Calculations on the (100) facet of SnPb3Se2Te2 [C2/m, #12] (21.6 Å thin film) with PBEsol yield an ionization energy of 3.92 eV. Calculations on the (11-20) facet of Al2GaAs3 [P3m1, #156] (4.0 Å thin film) with PBE0@PBE yield an ionization energy of 6.25 eV. Calculations on a two-dimensional structure of ordered In0.5Ga0.5Te [Pm, #6] (2-layer) with r²SCAN+rVV10 (remark: doubtful) yield an ionization energy of 5.18 eV. With r2SCAN, we obtain for the (11-20) surface of KO3Br [R3m] (15.1 Å film) an ionization energy of 6.69 eV. As measured, Sn3N4 (Fd-3m) has an ionisation energy of 5.9 eV (film). With PBEsol, we obtain for the (0001) facet of beta-Sn3N4 (5.2 Å thin film) an ionization energy of 5.67 eV. With SCAN, we obtain for a neutral hydrogen vacancy (V_H) in a sheet of LiOH (24-atom host supercell) (remark: doubtful) an ionization energy of 5.71 eV. Calculations on the (11-20) facet of ordered In0.4Ga0.4Al0.2P [R3m, #160] (7.9 Å thin film) with LDA yield an ionization energy of 5.56 eV. With PBE+D3(BJ), we obtain for the (11-20) surface of GaAlP2 [R3m] (3.9 Å film) an ionization energy of 5.85 eV. Calculations on a two-dimensional structure of ordered In0.75Ga0.25Te [Pm, #6] (layer count 1) with r²SCAN+D3(BJ) (remark: doubtful) yield an ionization energy of 5.66 eV. Calculations on the (010) facet of ordered BeCd0.5Zn0.5Te1.5Se0.5 [Cm, #8] (10.3 Å thin film) with r2SCAN yield an ionization energy of 5.72 eV. With HSE06, we obtain for the (010) facet of ordered Sb2Se0.5Te2.5 [C2/m, #12] (8.5 Å thin film) an ionization energy of 5.09 eV. Calculations on a sheet of MoSeTe [P-3m1] (1 layer) with HSE06@PBE (remark: doubtful) yield an ionization energy of 4.89 eV. With PBEsol, we obtain for the (110) facet of SnSSe [I4_1md, #109] (5.3 Å thin film) an ionization energy of 5.49 eV. With HSE06+D3(BJ), we obtain for a two-dimensional structure of ordered Al0.375Ga0.625Te0.5Se0.25S0.25 (remark: doubtful) an ionization energy of 6.15 eV. With PBEsol, we obtain for the (111) surface of C [Fd-3m] (12.3 Å film, hydrogen-capped) an ionization energy of 3.55 eV. Calculations on the (11-20) facet of SnGe2 [P3m1, #156] (6.3 Å thick hydrogen-passivated film) with PBEsol yield an ionization energy of 4.59 eV. Calculations on the (10-10) surface of Al6SbAs5 [P31m] (18.3 Å film) with HSE06@PBE yield an ionization energy of 5.50 eV. With PBE, we obtain for the (11-20) facet of InBP2 [P3m1, #156] (7.3 Å thin film) an ionization energy of 4.84 eV. With rev-vdW-DF2, we obtain for a two-dimensional structure of ordered In0.5Al0.5Se0.5Te0.5 [P3m1, #156] (layer count 1) (remark: doubtful) an ionization energy of 6.28 eV. With vdW-DF-cx, we obtain for the (11-20) facet of SrCd2PSb [P3m1, #156] (9.0 Å thin film) an ionization energy of 3.95 eV. Calculations on the (110) facet of Ta2O5 [Cmmm, #65] (3.7 Å thin film) with PBE yield an ionization energy of 6.76 eV. With r2SCAN, we obtain for the (100) facet of ordered Si0.5Ge0.5 [Ama2, #40] (9.8 Å thick hydrogen-passivated film) an ionization energy of 4.64 eV. In the lab, SnO2 (P42/mnm) shows an ionisation energy of 8.6 eV. Calculations on the (0001) surface of SnO2 [P3121] (10.4 Å film) with HSE06+D3(BJ) yield an ionization energy of 8.54 eV. With SCAN, we obtain for a two-dimensional structure of InSb3Se4S2 (remark: doubtful) an ionization energy of 5.39 eV. With HSE06, we obtain for the (11-20) surface of BaHfN2 [R3m] (5.5 Å film) an ionization energy of 3.25 eV. With PBEsol, we obtain for the (010) facet of AlB3N3P [Cm, #8] (5.6 Å thin film) an ionization energy of 5.36 eV. Calculations on the (010) facet of SnSi2 [Imm2, #44] (6.1 Å thick hydrogen-passivated film) with BLYP yield an ionization energy of 4.70 eV. Calculations on iron substituting for tungsten (Fe_W) (next to 6 S) in a sheet of W2MoS4Se2 (doped with 16.7% iron) with r2SCAN yield an ionization energy of 5.10 eV. Calculations on the (100) facet of La2Si3N4O3 [P-42_1m, #113] (11.7 Å thin film) with vdW-DF-cx yield an ionization energy of 3.96 eV. Calculations on the (11-20) facet of Cd2HgSeTe2 [P3m1, #156] (9.0 Å thin film) with PBE yield an ionization energy of 5.22 eV. Calculations on the (010) facet of SrSnS3 [Pnma, #62] (3.9 Å thin film) with LDA yield an ionization energy of 6.69 eV. Calculations on the (001) facet of BiS2 [C2/m, #12] (22.0 Å thin film) with PBEsol yield an ionization energy of 5.02 eV.